Computed values

According to GW (G₀W₀@r²SCAN), Sr2H2S3O12 (C2/c, monoclinic) (start: r²SCAN) has a calculated E_gap of 9.5 eV.
At the DD-r²SCANH with spin-orbit coupling level, Ba2RaCl6 (P-3m1, trigonal) shows a calculated E_gap of 8.5 eV.
At the r²SCANh level, matlockite-type BiOI shows a calculated E_gap of 2.4 eV. In the lab, it shows a band gap of 1.7 eV (tetragonal).
At the r²SCAN level, Ga3Ni2CoHf3 (P-62m, hexagonal) shows a calculated E_gap of 0.0 eV.
At the HSE level, SnCsI3 (C2/m, monoclinic) shows a calculated E_gap of 3.0 eV.
At the r²SCAN level, AlHTe (Immm) shows a calculated E_gap of 2.2 eV.
At the GGA-PBE level, HfCu2Li2S4 (P-42m, tetragonal) shows a calculated E_gap of 2.1 eV.
According to HSE, PdRb2I6 (Fm-3m, cubic) has a calculated E_gap of 0.4 eV.
At the r²SCAN+rVV10 level, MgThF6 (R-3) (no spin) shows a calculated E_gap of 7.5 eV.
According to r²SCAN, CrMo2Cl9 (P1) has a calculated E_gap of 1.1 eV.
At the r²SCAN level, IrCo3Ta (Cmmm, orthorhombic) shows a calculated E_gap of 0.0 eV.
At the HSE level, CrVB2O6 (R-3, rhombohedral) shows a calculated E_gap of 3.3 eV.
According to r²SCAN, MnPaSi2 (P21/m, monoclinic) has a calculated E_gap of 0.0 eV.
At the r²SCAN+rVV10 level, Li2SeO4·H2O (P21, monoclinic) shows a calculated E_gap of 5.0 eV.
According to optB86b-vdW, NaSnN (P63mc) has a calculated E_gap of 1.0 eV.
According to r²SCANh, LiCaP7 (Pna21) has a calculated E_gap of 2.5 eV.
At the HSE level, SnLu2Tl2S5 (R3m, rhombohedral) shows a calculated E_gap of 0.8 eV.
At the DD-RSH-CAM with spin-orbit coupling level, Hg3S2 (P3221) shows a calculated E_gap of 1.8 eV.
According to r²SCAN+rVV10, BiHgK (P4/nmm, tetragonal) has a calculated E_gap of 0.0 eV.
According to r²SCAN, EuVO4 (I41/a) has a calculated E_gap of 0.5 eV.
According to HSE, YLuF6 (P-1, triclinic) has a calculated E_gap of 10.5 eV.
At the G0W0 with spin-orbit coupling level, Bi2PbSe4 (R-3m, rhombohedral) shows a calculated E_gap of 0.3 eV. In the lab, it shows a band gap of 0.32 eV.
According to HSE, PtMg6O8 (Cmmm, orthorhombic) has a calculated E_gap of 4.1 eV.
According to r²SCAN, PbMoO4B (Pmc21, orthorhombic) has a calculated E_gap of 1.2 eV.
According to HSE, CuSBr (P21/c, monoclinic) has a calculated E_gap of 0.8 eV.
At the HSE level, AlLaBaO4 (I4mm, tetragonal) shows a calculated E_gap of 4.2 eV.
At the HSE level, HfTe2 (P63mc) shows a calculated E_gap of 0.1 eV.
At the HSE level, InTeBr (P21/c, monoclinic) shows a calculated E_gap of 2.5 eV.
At the DD-r²SCANH level, SiB3 (P2/m, monoclinic) shows a calculated E_gap of 2.1 eV. When SiB3 (Imma) is measured, the band gap is 2.0 eV (diffuse reflectance).
At the GGA-PBE level, Co3MoTa2 (R-3m, rhombohedral) shows a calculated E_gap of 0.0 eV.
At the r²SCAN+rVV10 level, RhLaSi (P213, cubic) shows a calculated E_gap of 0.0 eV. Experiment gives RhLaSi (P213) a band gap of 0 eV (cubic, a metal, no gap).
According to r²SCAN, ordered Ba0.5Sr0.5O (P4/mmm, tetragonal) has a calculated E_gap of 2.5 eV.